formula	space group	system	measured	theory	remark	electron band mass [mₑ]
tetragonal bismuth oxyselenide (Bi2O2Se)	No. 139	uniaxial strain ε = -1.6% along [100]	unstrained Bi2O2Se (tetragonal anti-ThCr2Si2 type, I4/mmm): electron mass = 0.17 m_e (single crystal, in the basal plane, Shubnikov-de Haas)	DFT (PBEsol)	-	0.16
trigonal PbMn2Cl6	No. 162	uniaxial strain ε = -1% along [0001]	-	r2SCAN meta-GGA	doubtful	1.27
orthorhombic Nb2MoO8	No. 35	(001) plane strained biaxially by +3%, remaining dimensions unchanged	-	r2SCAN meta-GGA	-	2.53
orthorhombic PbAl2HfO6	No. 38	-	-	TASK	doubtful	1.00
monoclinic C6H4BCl3N2Se	No. 12	-	-	HSE06+D3(BJ)	-	2.55
orthorhombic Ag2CaSiS4	No. 31	-	-	DFT (PBEsol)	-	0.25
vacancy-ordered double perovskite Rb2SeBr6	Fm-3m	at 4 GPa	-	HSE06 hybrid DFT	-	0.27
rhombohedral CuGaSi2O6	No. 146	under biaxial strain of +2% in the (0001) plane	-	DFT (PBEsol)	doubtful: the gap is so narrow that the bands may be inverted	0.35
N-niobium pentoxide	No. 12	under biaxial strain of +3% in the (100) plane	unstrained Nb2O5 (phase not stated): electron mass = 3 m_e (density-of-states)	mTASK	-	0.73
C2H4N4	P21/c	-	-	N12	-	2.60
B7As3Sb4	R3	-2.4% biaxial strain in the (0001) plane	-	mTASK	-	0.31
C4Cl4S3	P-1	-	-	HSE06+D3	-	1.66
orthorhombic ordered Cd0.5Zn0.5Te	No. 33	uniaxial strain ε = -3.6% along [001]	-	BLYP+D3(BJ)	-	0.07
trigonal bismuth telluride (Bi2Te3)	No. 164	under biaxial strain of -1% in the (0001) plane	unstrained Bi2Te3 (tetradymite, R-3m): electron mass = 0.58 m_e (density-of-states)	GLLB-SC	-	0.15
rhombohedral CuTeAsSe	No. 160	-	-	mBEEF	-	0.37
C5H4N2O3Se2	P-1	-	-	r2SCAN+D3(BJ)-ATM	-	2.52
double perovskite strontium yttrium tantalate	-	under 8 GPa pressure	-	DFT (PBEsol)	-	0.74
InS	Pnnm	+1% uniaxial strain along [001]	unstrained InS (orthorhombic, Pnnm): electron mass = 0.4 m_e	DFT (PBEsol)	doubtful: it relaxed to a cell whose proportions differ from the given one's by over 8%	0.24
cubic CsVCl6	No. 216	-	-	HISS	-	3.18
triclinic C30H36Br2N2O4	No. 2	under 1 GPa pressure	-	HSE06+D3(BJ)	-	2.87
Au2CdSiS4	I-42m	-	-	MN15-L	-	0.17
coesite (silica)	No. 15	under biaxial strain of +0.8% in the (010) plane	SiO2 (amorphous): electron mass = 0.5 m_e (film, tunnelling effective mass, thermally grown thin oxide, Fowler-Nordheim tunnelling)	r2SCAN meta-GGA	-	0.47
monoclinic C3HClTe3	No. 14	under 2 GPa pressure	-	r2SCAN+D3(BJ)	-	0.81
monoclinic tin(IV) fluoride (SnF4)	No. 15	under 4 GPa pressure	-	vdW-DF	-	0.49